First-principles data

Within PBE+D3(BJ), Si incorporated on the Sb sublattice (5-fold site) in Sb$_2$SSeI$_2$ in Pmn2$_1$, No. 31 (1 in every 8 substituted) is found to have a total magnetization of the cell of 1 μB and a maximum local spin moment of 0.201 μB.
SnPb2Se2Te in Immm was studied in PBEsol, where its unit-cell parameter a equals 4.342 angstrom, its lattice constant b equals 6.151 angstrom, its c lattice constant equals 13.06 angstrom, its mass per unit volume equals 7.796 g/cm3, its ⟨d$_{NN}$⟩ equals 3.025 angstrom and its minimum atomic pair distance r$_{min}$ equals 2.990 angstrom.
Within PBE+D3(BJ), an Al$_3$AsSb$_2$(010) slab in Imm2, No. 44 (film thickness 19.1 Å) is found to have a valence band maximum below the vacuum level of 4.89 eV.
Within PBEsol, a neutral Cl interstitial in rock-salt AgCl in Fm-3m (32-atom cell) is found to have a calculated widest DOS gap near the Fermi level E$_F$ of 0.893 eV and a calculated energy of the lowest unoccupied state relative to the highest occupied state of 0.000 eV. In experiments on undoped AgCl (Fm-3m), the band gap is 3.25 eV.
orthorhombic PtSi in Pnma was studied in PBEsol, where its heat of formation equals -0.69 eV/atom. Experimentally, it has a formation enthalpy of -0.62 eV/atom (298.15 K).
Fe$_3$Co$_2$Pt in P4/mmm, No. 123 was studied in PBE, where its mean density of states in a window of roughly ±0.2 eV centred on E$_F$ equals 0.730 states/eV per atom, its spin polarization near the Fermi level equals -57.04 %, its Hill shear modulus equals 82.70 GPa, its E$_{VRH}$ equals 217.1 GPa, its elastic stiffness constant C$_{11}$ equals 291.4 GPa and its elastic stiffness constant C$_{12}$ equals 108.6 GPa.
Within r2SCAN, the (11-20) surface of Sc2O3 in P-3m1 (10.1 Å film) is found to have a valence band maximum below the vacuum level of 5.06 eV.
SnBiSbTe$_4$ in R3m, No. 160 was studied in PBE+rVV10L, where its average volume per atom equals 33.3 A^3/atom.
a Ti$_3$CN$_2$(001) slab in I4/mmm, No. 139 (film thickness 6.4 Å) was studied in PET-MAD-S 1.6 (machine-learned potential), where its surface energy per unit area equals 1.38 J m⁻².
Within PBEsol, Na3LiInVO6 in P1 is found to have a heat of formation of -1.94 eV/atom.
Nb5Sb4 in I4/m was studied in MACE-MPA-0 (machine-learned potential), where its average volume per atom equals 21.3 A^3/atom. As measured, it has a volume of 21.02 Å³/atom (diffraction).
Within PBE, a Nb$_6$AsP$_5$(010) slab in Imm2, No. 44 (film thickness 15.0 Å) is found to have an electron work function of 4.72 eV.